First-principles data

| formula | symmetry | case | method | remark | result | measured |
|---|---|---|---|---|---|---|
| In₃AlGaAs₅ (010) | Cm, monoclinic | 6.3 Å thick film | PBE0@PBE | - | conduction band minimum below the vacuum level 4.21 eV | - |
| Na₂BaSi₄ | Ima2, orthorhombic | - | PBE | - | formation energy from the elements -0.17 eV/atom | - |
| aluminum orthoniobate (AlNbO₄) | Cmmm, orthorhombic | (010) facet, 9.7 Å thick film | HSE06 | - | calculated min. direct gap 2.894 eV | - |
| ZnSiAsSb (112̄0) | R3m, rhombohedral | 4.1 Å thick film | PET-MAD-S 1.6 (machine-learned potential) | - | surface formation energy 0.58 J m⁻² | - |
| NbWGeSi3 | Pm | neutral Nb vacancy (next to 2 Ge and 8 Si), 24-atom cell | PBEsol | - | DOS within ~0.4 eV of E_F 0.329 states/eV per atom | - |
| MgZn₂Cd₃O₆ | C2, monoclinic | - | revPBE+D3(BJ) | doubtful: it includes the strain energy of another functional's geometry | formation energy from the elements -1.32 eV/atom | - |
| IrPtO₄ | Cmmm, orthorhombic | - | PBE | - | magnetization M 0.04 μB per atom | - |
| calcite-type cadmium(II) carbonate | - | - | PBEsol | - | total (electronic + ionic) dielectric constant 10.1 | - |
| Li₂CrO₃ (001) | C2/c, monoclinic | 7.0 Å thick film | PBE | - | ionization energy 3.87 eV | - |
| Sn5Ge11 | Pmm2 | Sb substituting for Sn (site 1 of 3), 1 in 10 | r²SCAN | doubtful | energy of substitution 0.51 eV | - |
| stishovite (silicon(IV) oxide) | P4₂/mnm, tetragonal | (100) facet, 4.2 Å thick film | HSE06@PBE | - | ionization energy 10.25 eV | SiO2 (amorphous): ionisation energy 9.4 eV |
| Mo₃SeS₂Te₃ | - | 2D slab | LDA | doubtful | ionization energy 4.91 eV | - |
| ordered GeTe₀.₂₅S₀.₇₅ | R3m, rhombohedral | - | PBE | - | formation energy from the elements -0.17 eV/atom | - |
| KMo₃S₃ (0001) | P6₃/m, hexagonal | 10.9 Å thick film | LDA | - | average nearest-neighbour interatomic distance 2.524 angstrom; film thickness measured between the outermost atomic centers 8.702 angstrom; shortest interatomic distance 2.402 angstrom | - |
| Ca6N2BiSb | Fm-3m | - | optB88-vdW | - | bulk modulus B 58 GPa | - |
| rutile germanium(IV) oxide (101) | P4₂/mnm, tetragonal | 7.3 Å thick film | PBE | - | conduction band minimum below the vacuum level 4.84 eV | - |
| Ti2Nb2CN3 | I4/mmm | O substituting for N (next to 2 Nb and 4 Ti), 1 in 12 | PBE | - | DOS within ~0.4 eV of E_F 0.423 states/eV per atom | - |
| ScCoTe | F4̄3m, cubic | - | PBEsol | - | calculated bandgap 0.95 eV | - |
| KH₂N | P4₂/ncm, tetragonal | - | r²SCAN | - | average volume per atom 12.6 Å³/atom | KH2N (P21/m): volume 13.86 Å³/atom (diffraction) |
| SnSi₂Ge₃ | P3m1, trigonal | neutral Ge on the Sn site (GeSn) (site 1 of 2), relative to the pure elements, supercell of 48 atoms | WC | doubtful: it includes the strain energy of another functional's geometry | defect formation enthalpy ΔH_f -0.24 eV | - |
| 1T-HfS2 | P-3m1 | sheet, 5 layers | HSE06 | - | conduction band minimum below the vacuum level 5.00 eV | - |
| ordered In₀.₇₅Ga₀.₂₅Se | P3m1, trigonal | substitutional Ge on the In site (GeIn) (site 2 of 3), with 8.33% germanium | PBE+D3(BJ) | doubtful: the moment doesn't fit the electron count, so bands are partly filled on this k-mesh | calculated energy separation between the highest filled and lowest empty states 0.000 eV | - |
| aluminium arsenide (AlAs) | - | (001) slab, about 8 Å thick, with antimony in place of the outermost aluminum | r²SCAN | - | calculated bandgap 0.00 eV | - |
| Al₂Si₂O₇ | - | (001) slab, ca. 9 Å thick, in the ordered crystal's own setting | PW91 | - | ionization energy 6.99 eV | - |
| Pb₂SnS₂Se (010) | Cm, monoclinic | 4.3 Å thick film | r²SCAN | - | calculated min. direct gap 1.833 eV | - |
| CaC2-type lanthanum carbide (001) | - | 13.1 Å thick film | PBEsol | - | average nearest-neighbour interatomic distance 1.710 angstrom; film thickness measured between the outermost atomic centers 11.01 angstrom; shortest interatomic distance 1.288 angstrom | - |
| InGaPSb | Pmm2, orthorhombic | substitutional Ge on the Sb site (GeSb), with 12.5% germanium | PBEsol | - | unit cell dimension a 4.097 angstrom; b lattice parameter 4.239 angstrom; length of lattice vector c 6.077 angstrom; average distance from the impurity site to the 4 nearest atoms 2.515 angstrom; relative change in mean atomic volume -1.691 % | - |
| HfZrSi₂O₈ | I4̄, tetragonal | neutral Si monovacancy (VSi) (site 1 of 2), 24-atom supercell | HSE06 | - | calculated widest DOS gap near the Fermi level E_F 3.217 eV; calculated energy separation between the highest filled and lowest empty states 2.585 eV; cell spin magnetic moment 4 Bohr magnetons; largest local spin magnetic moment μ_spin 0.694 Bohr magnetons | - |
| wurtzite aluminium antimonide | - | substitutional Ge on the Al site (GeAl), with 25% germanium | PBE | - | unit cell dimension a 4.477 angstrom; length of lattice vector c 7.101 angstrom; average distance from the impurity site to the 4 nearest atoms 2.713 angstrom; relative change in mean atomic volume 1.885 % | - |
| VMoCo₂Si₂ | Pmn2₁, orthorhombic | - | PBEsol | - | average volume per atom 12.0 Å³/atom | - |
| AuAg (101̄0) | R3̄m, rhombohedral | 5.1 Å thick film | PBE | - | DOS within ~0.2 eV of E_F 0.307 states/eV per atom | - |
| h-ZrRuP | P-62m | (10-10) surface, 5.6 Å film | PBEsol | - | surface formation energy 2.59 J m⁻² | - |